Simulation summary

Task: estimate the Stillinger-Weber (force field) result for orthorhombic Hg4S3Te (space group Pmn2_1).
Answer: volume 27.0 Å³ per atom

Q: What does SevenNet-l3i5 (machine-learned potential) give for rhombohedral Mn2Cd2SSe3 (space group R3m) (remark: not the ground state)?
A: The shear modulus (Hill average) is 26.21 GPa, the Young's modulus (Hill average) is 68.93 GPa, the elastic constant C11 is 97.24 GPa, the elastic constant C12 is 44.06 GPa, the elastic constant C13 is 42.98 GPa and the elastic constant C33 is 104.7 GPa.

Task: estimate the PET-OMAD-S (machine-learned potential) result for orthorhombic BaYAgSSe2 (space group Cmcm).
Answer: formation energy -1.63 eV per atom

Task: estimate the r2SCAN+rVV10 result for rhombohedral SnZnSe2 (space group R3m) (remark: doubtful).
Answer: electron effective mass 0.36 electron masses

Task: estimate the SevenNet-0+D3(BJ) (machine-learned potential) result for monoclinic As2Se3 (space group C2/m).
Answer: volume 23.2 Å³ per atom
Measurements on As2Se3 (C2/m) find a volume of 23.13 Å³/atom (diffraction).

Task: estimate the DFT-PBEsol result for L21 MnFe2Si (strained +2.4% in shear between [110] and [001]).
Answer: magnetic moment 0.75 μB per atom
When unstrained MnFe2Si (L21, Fm-3m) is measured, the saturation moment per atom is 0.44 μB (spontaneous magnetisation at 4.2 or 5 K).

Task: estimate the DFT-PBEsol result for tetragonal Cs2PbCl5Br (space group I4mm) (remark: doubtful).
Answer: mean electronic relative permittivity 3.512 and long-wavelength refractive index (mean over directions) 1.874

Q: What does DFT-r2SCAN give for orthorhombic K2ScRuO6 (space group Amm2) (at the lattice parameters of K2TiRuO6)?
A: The density of states within about 0.2 eV of the Fermi level is 0.367 states/eV per atom, the spin polarisation near the Fermi level is 75.36 % and the largest spin moment on one atom is 0.504 μB.